Computed values

ZrNiGe2 (space group P4/nmm)
functional: PET-OMat-S (machine-learned potential)
remark: without LO-TO splitting
highest optical phonon frequency at Γ: 257 cm⁻¹

C4H12Br4FeP (space group F-43m, No. 216), +2% (001) biaxial strain, out-of-plane dimension fixed
functional: SevenNet-l3i5+D3(BJ) (machine-learned potential)
remark: without LO-TO splitting
highest optical phonon frequency at Γ: 3045 cm⁻¹

2H-SiC (space group P63mc, No. 186), from an initial WZ structure
functional: r2SCAN
remark: without LO-TO splitting
highest optical phonon frequency at Γ: 847 cm⁻¹
observed: SiC (3-layer polytype, F-43m): highest zone-centre phonon = 795 cm⁻¹ (Raman)

CrNi3As2 (space group Ibam, No. 72)
functional: PET-OMat-S (machine-learned potential)
remark: without LO-TO splitting
highest optical phonon frequency at Γ: 312 cm⁻¹